Simulation summary

Zn2LaS3 in P-3m1 was studied in r²SCAN+SOC, where its formation energy from the elements equals -1.1 eV per atom.
Within PET-OMat-S (machine-learned potential), MgPb2SnS4 in P2/m is found to have a formation energy from the elements of -0.7 eV per atom.
Within HISS, TiCoAl5 in P4/mmm (remark: without LO-TO splitting) is found to have a highest-frequency Γ mode without LO–TO splitting of 395 cm^-1.
Within PBEsol, Cu2ZnIn2Se4S in Cm is found to have a bulk modulus B of 65 GPa.
In the lab, YCuP2 (Cmme) shows a volume of 17.13 Å³/atom (diffraction). Within r²SCAN, YCuP2 in I-4m2 is found to have an average volume per atom of 18 Å³/atom.
Within HSE06, YAgIn5 in P4/mmm (remark: without LO-TO splitting) is found to have a highest-frequency Γ mode without LO–TO splitting of 160 cm^-1.
Within LDA, FeCoNi3 in Cm is found to have a net spin moment of 1.2 μ_B/atom.
Within PBEsol, Pb3Sn2Se4Te in R3m (+6.75% [0001]/[1-100] shear strain) is found to have a theoretical electronic band gap of 0.0 eV.
Pt5SiP in P4/mmm was studied in LDA, where its formation energy from the elements equals -0.4 eV per atom.
Zr2AgAuZn2 in P-6m2 (pressurized to 5 GPa) was studied in HISS, where its frequency of the lowest Γ-point optical mode (negative values denote imaginary frequencies) equals 87.39 cm^-1.
RuCu8 in I4/mmm (lattice parameters set to RuNi8 values) was studied in r²SCAN, where its average DOS within approximately ±0.2 eV of the Fermi level equals 0.592 states/eV per atom.
Experiment gives unstrained YNbO4 (monoclinic fergusonite, C2/c) a band gap of 4.56 eV (powder, 300 K, diffuse reflectance). Within r²SCAN+D3(BJ)-ATM, YNbO4 in I41/amd (+1.5% [100]/[001] shear strain) is found to have a theoretical electronic band gap of 4.6 eV.